crystal & space group & case & method & remark & result & measured \\
\hline
Sn4Se5S3 & Cm & - & PBE+D3(BJ) & - & mean interlayer distance 5.944 angstrom & - \\
intermetallic HfSc3Ga2Al2 & C2/m, No. 12 & - & DFT (PBE) & - & electronic density of states near the Fermi level (within about 0.4 eV) 0.767 states/eV per atom & - \\
Zn2GeO4 & I-42d & (110) surface, 7.6 Å film & HSE06@PBE & - & E_vac − E_CBM 4.9 eV & - \\
Fe5Co4Ni & Cmmm & - & DFT (PBEsol) & - & formation energy 0.0 eV/atom & - \\
potassium sodium lead nitride (KNaPbN2) & P-4m2, No. 115 & - & DFT (PBE) & - & average volume per atom 22 Å^3/atom & - \\
vanadium disulfide & P-3m1, No. 164 & 2D sheet, layer number N = 1 & MACE-MPA-0 (machine-learned potential) & doubtful: it includes the strain energy of another functional's geometry & formation energy -0.8 eV/atom & - \\
β-PdCu & - & Ag_Cu defect, 1 out of 16 & DFT (r2SCAN) & - & electronic density of states near the Fermi level (within about 0.4 eV) 0.579 states/eV per atom & - \\
1T-SnSe2 & P-3m1 & sheet, 2 layers & HSE06@PBE & - & theoretical E_g^dir 1.549 eV & bulk SnSe2 (CdI2 type, P-3m1): smallest direct gap 1.97 eV (single crystal, 77 K, allowed direct transitions, optical absorption edge) \\
Al3As2Sb & P3m1, No. 156 & neutral V_Al defect (site 3 of 6), supercell size: 36 atoms, reference: pure elements & PET-OMat-S (machine-learned potential) & - & ΔE_f 3.3 eV & - \\
nickeline (nickel arsenide) & P6_3/mmc, No. 194 & (11-20) slab, t_film = 3.6 Å & DFT (PBE) & - & average distance from each atom to its closest neighbor 2.336 angstrom; slab thickness between the outermost nuclei 2.328 angstrom; minimum distance between any two atoms 2.336 angstrom & - \\
β-silicon nitride & - & (0001) slab, t_film = 7.3 Å & PBEsol+D3(BJ) & - & theoretical E_g^dir 1.928 eV & bulk Si3N4 (Fd-3m): band gap 5.05 eV \\
fluorite-type CoSi2 & Fm-3m & Al substituting for Co, 1 in 8 & DFT (r2SCAN) & - & lattice parameter a 5.378 angstrom; average distance from the impurity site to the 8 nearest atoms 2.496 angstrom; volume change per atom 3.672 % & - \\